Compound & Space group & System & Method & Remark & Result & experiment \\
\hline
CdZn4S5 & R3m & - & Stillinger-Weber (force field) & - & G_VRH 29.27 GPa; E_Hill 78.21 GPa; second-order elastic constant C11 121.4 GPa; second-order elastic constant C12 56.49 GPa; second-order elastic constant C13 58.28 GPa; second-order elastic constant C33 126.6 GPa & - \\
NaBiS2 & R-3m & - & HSE06 & - & theoretical Eg^dir 2.283 eV & NaBiS2 (alloy, Fm-3m): band gap = 1.4 eV (nanostructure, optical absorption) \\
HfZr3C2N2 & Cmmm & - & PET-MAD-S 1.6 (machine-learned potential) & - & cell volume per atom 12.5 A^3/atom & - \\
CuBi2(101) slab & I4/mcm & thickness t = 11.0 Å & LDA & doubtful & near-Fermi-level density of states (DOS, window half-width ≈ 0.2 eV) 0.466 states/eV per atom & - \\